First-principles data

r2SCAN+rVV10 predicts that a neutral selenium-on-tellurium antisite in Mo1 Se1 Te1 [P$\bar{6}$m2] (24-atom cell) has a calculated widest gap in the density of states around E$_F$ of 0.645 eV and a calculated HOMO-LUMO energy gap ΔE$_{HL}$ of 0.645 eV.
DFT (LDA) gives an indium-for-titanium substitution in cubic SrTiO$_3$ [Pm$\bar{3}$m] (14.3% In) a calculated widest gap in the density of states around E$_F$ of 2.254 eV and a calculated HOMO-LUMO energy gap ΔE$_{HL}$ of 0.000 eV. In experiments on undoped SrTiO3 (Pm-3m), the band gap is 3.2 eV (bulk).
DFT-r2SCAN gives a copper-for-magnesium substitution in periclase (MgO) (1 in 27) a calculated widest gap in the density of states around E$_F$ of 3.659 eV and a calculated HOMO-LUMO energy gap ΔE$_{HL}$ of 0.000 eV. As measured, undoped MgO (magnesia, Fm-3m) has a band gap of 7.8 eV.
DFT-r2SCAN gives Si substituting for In (next to 1 As and 3 P) in In2Ga4P3As3 [P1] (1 in 6) a calculated widest gap in the density of states around E$_F$ of 0.837 eV and a calculated HOMO-LUMO energy gap ΔE$_{HL}$ of 0.000 eV.
DFT-PBE predicts that a neutral Si vacancy in Ge3Si3N8 [P-6] (28-atom cell) (remark: doubtful: the moment doesn't fit the electron count, so bands are partly filled on this k-mesh) has a calculated widest gap in the density of states around E$_F$ of 2.034 eV and a calculated HOMO-LUMO energy gap ΔE$_{HL}$ of 0.000 eV.
DFT (LDA) gives a neutral interstitial copper atom in Br1 Cl2 Na3 [P$\bar{6}$m2] (24-atom cell) a calculated widest gap in the density of states around E$_F$ of 1.911 eV and a calculated HOMO-LUMO energy gap ΔE$_{HL}$ of 0.000 eV.
DFT-r2SCAN predicts that a chlorine-for-oxygen substitution (site 2 of 4) in ordered Si$_{0.25}$Ge$_{0.75}$O$_2$ [C2] (12.5% Cl) has a calculated widest gap in the density of states around E$_F$ of 1.439 eV and a calculated HOMO-LUMO energy gap ΔE$_{HL}$ of 1.132 eV.
PBE0 predicts that S1 Se2 Y2 [P$\bar{6}$m2] (under -1% of biaxial strain in the (0001) plane (on the ordered crystal's own axes)) has a calculated widest gap in the density of states around E$_F$ of 2.430 eV and a calculated HOMO-LUMO energy gap ΔE$_{HL}$ of 2.430 eV.
DFT-PBE predicts that GaAl5N6 [Cm] has a calculated widest gap in the density of states around E$_F$ of 3.561 eV and a calculated HOMO-LUMO energy gap ΔE$_{HL}$ of 3.561 eV.
HSE06@PBE predicts that Mo2 S1 Se7 W2 [Pm] has a calculated widest gap in the density of states around E$_F$ of 1.315 eV and a calculated HOMO-LUMO energy gap ΔE$_{HL}$ of 1.315 eV.
HSE06@PBE predicts that ordered Al$_{0.5}$Ga$_{1.5}$O$_3$ [Cm] has a calculated widest gap in the density of states around E$_F$ of 4.491 eV and a calculated HOMO-LUMO energy gap ΔE$_{HL}$ of 4.491 eV. Measurements on Al0.5Ga1.5O3 (alloy, monoclinic beta, C2/m) find a band gap of 5.15 eV (film, XPS energy loss onset).
HSEsol predicts that a neutral vacancy on the oxygen sublattice (site 2 of 3) in ordered Hf$_{0.25}$Ti$_{0.75}$O$_2$ [C222] (36-atom cell) has a calculated widest gap in the density of states around E$_F$ of 3.049 eV, a calculated HOMO-LUMO energy gap ΔE$_{HL}$ of 0.634 eV, a total spin magnetic moment of the cell of 0.007 μ_B and a largest single-site spin moment (m$_{max}$) of 0.002 μ_B.
HSE06@PBE gives a neutral arsenic-on-phosphorus antisite in ordered GaP$_{0.5}$As$_{0.5}$ [P3m1] (36-atom cell) a calculated widest gap in the density of states around E$_F$ of 1.565 eV and a calculated HOMO-LUMO energy gap ΔE$_{HL}$ of 1.565 eV. Experimentally, undoped GaP0.5As0.5 (alloy, F-43m) has a band gap of 2.0 eV (300 K).
PBE0 predicts that Cd3 S2 Se3 Te1 Zn3 [P31m] has a calculated widest gap in the density of states around E$_F$ of 2.681 eV and a calculated HOMO-LUMO energy gap ΔE$_{HL}$ of 2.681 eV.
DFT-PBE gives a tellurium-for-selenium substitution in ordered PbS$_{0.5}$Se$_{0.5}$ [R$\bar{3}$m] (1 in 7) a calculated widest gap in the density of states around E$_F$ of 0.426 eV and a calculated HOMO-LUMO energy gap ΔE$_{HL}$ of 0.426 eV. As measured, undoped PbS0.5Se0.5 (alloy, Fm-3m) has a band gap of 0.33 eV (300 K).
SCAN predicts that Al1 Ga2 N3 [P3m1] has a calculated widest gap in the density of states around E$_F$ of 2.675 eV and a calculated HOMO-LUMO energy gap ΔE$_{HL}$ of 2.675 eV. In the lab, Al1 Ga2 N3 (alloy, P63mc) shows a band gap of 4.09 eV (film, photoluminescence peak).
PBE+D3(BJ) predicts that a neutral Cu interstitial in Mo2S3Te [P3m1] (24-atom cell) has a calculated widest gap in the density of states around E$_F$ of 0.274 eV and a calculated HOMO-LUMO energy gap ΔE$_{HL}$ of 0.000 eV.
DFT-HSE06 predicts that a neutral Mo vacancy in a sheet of MoS2 (36-atom cell) has a calculated widest gap in the density of states around E$_F$ of 0.703 eV and a calculated HOMO-LUMO energy gap ΔE$_{HL}$ of 0.699 eV.
WC gives ordered Mg$_{0.2}$Zn$_{0.8}$O [Cm] a calculated widest gap in the density of states around E$_F$ of 1.232 eV and a calculated HOMO-LUMO energy gap ΔE$_{HL}$ of 1.232 eV. Measurements on Mg0.2Zn0.8O (wurtzite, P63mc) find a band gap of 3.58 eV (film, 300 K, UV-Vis transmittance and reflectance).
DFT-HSE06 predicts that a lead-for-aluminum substitution in Al1 N1 [R3m] (under +2.25% of biaxial strain in the (111) plane, 1 in 16) has a calculated widest gap in the density of states around E$_F$ of 2.497 eV, a calculated HOMO-LUMO energy gap ΔE$_{HL}$ of 0.858 eV, a total spin magnetic moment of the cell of 0.981 μ_B and a largest single-site spin moment (m$_{max}$) of 0.161 μ_B. Experiment gives undoped Al1 N1 (2H, P63mc) a band gap of 6.2 eV (direct).
RPBE gives Mg1 O6 Zn5 [P3m1] a calculated widest gap in the density of states around E$_F$ of 1.332 eV and a calculated HOMO-LUMO energy gap ΔE$_{HL}$ of 1.332 eV.
DFT-PBEsol gives a neutral tantalum-on-niobium antisite in Li2 Nb1 O6 Ta1 [R$\bar{3}$] (40-atom cell) a calculated widest gap in the density of states around E$_F$ of 2.863 eV and a calculated HOMO-LUMO energy gap ΔE$_{HL}$ of 2.863 eV.
PBEsol0 predicts that Tl substituting for Zn (site 1 of 3) in Zn3InAlO6 [R3m] (1 in 12) has a calculated widest gap in the density of states around E$_F$ of 1.823 eV and a calculated HOMO-LUMO energy gap ΔE$_{HL}$ of 0.000 eV.
HSE06@PBE gives demicheleite-(I) (BiSI) a calculated widest gap in the density of states around E$_F$ of 2.599 eV and a calculated HOMO-LUMO energy gap ΔE$_{HL}$ of 2.599 eV. When BiSI (Pnma) is measured, the band gap is 1.59 eV.
HSEsol predicts that In1 O3 Sc1 [R32] has a calculated widest gap in the density of states around E$_F$ of 4.196 eV and a calculated HOMO-LUMO energy gap ΔE$_{HL}$ of 4.196 eV.
DFT-PBEsol predicts that a neutral Si vacancy (site 2 of 2) in HfZrSi2O8 [I-4m2] (36-atom cell) has a calculated widest gap in the density of states around E$_F$ of 3.672 eV and a calculated HOMO-LUMO energy gap ΔE$_{HL}$ of 0.000 eV.
optB88-vdW predicts that a neutral N vacancy (next to 1 Al and 3 In) in AlInN2 [R3m] (28-atom cell) has a calculated widest gap in the density of states around E$_F$ of 2.078 eV and a calculated HOMO-LUMO energy gap ΔE$_{HL}$ of 0.000 eV. In experiments on Al0.5In0.5N (alloy, wurtzite, P63mc), the optical gap is 2.56 eV (film, sputtered on sapphire, degenerate n-type 10^20-10^21 cm-3, Burstein-Moss shifted).
HSE06@PBE gives Se [P3$_1$21] a calculated widest gap in the density of states around E$_F$ of 1.016 eV and a calculated HOMO-LUMO energy gap ΔE$_{HL}$ of 1.016 eV. In experiments on it, the band gap is 1.8 eV (0 K).
DFT (LDA) gives Ga3AlP3As [R3m] a calculated widest gap in the density of states around E$_F$ of 1.325 eV and a calculated HOMO-LUMO energy gap ΔE$_{HL}$ of 1.325 eV.
PBE+D3(BJ) predicts that an aluminum-for-tin substitution (site 2 of 3) in ordered Sn$_{1.5}$Ge$_{1.5}$N$_4$ [Pm] (1 in 6) has a calculated widest gap in the density of states around E$_F$ of 1.358 eV and a calculated HOMO-LUMO energy gap ΔE$_{HL}$ of 0.000 eV.
PBE0 gives zinc-blende GaSb [F-43m] a calculated widest gap in the density of states around E$_F$ of 1.387 eV and a calculated HOMO-LUMO energy gap ΔE$_{HL}$ of 1.387 eV. Measurements on GaSb (F-43m) find a band gap of 0.7 eV (sphalerite).
HSE03 predicts that an isolated sheet of ordered GeAs$_{0.5}$P$_{0.5}$ has a calculated widest gap in the density of states around E$_F$ of 2.020 eV and a calculated HOMO-LUMO energy gap ΔE$_{HL}$ of 2.020 eV.